Calculations on zinc-blende ZnS (space group F-43m) with DFT (PBEsol) yield a cell volume per atom of 19.2 Å^3/atom. Experimentally, it has a volume of 20.51 Å³/atom (diffraction).
Calculations on δ-WN (space group P-6m2) with DFT (PBE) yield a cell volume per atom of 10.4 Å^3/atom. Experiment gives it a volume of 10.23 Å³/atom (diffraction).
Calculations on monoclinic ordered Ge0.6Si0.4 (space group Cm, monoclinic) with GFN1-xTB (tight binding) yield a cell volume per atom of 23.4 Å^3/atom.
With DFT (PBE), we obtain for orthorhombic Ga2BAs3 (space group Imm2, orthorhombic) a cell volume per atom of 20.2 Å^3/atom.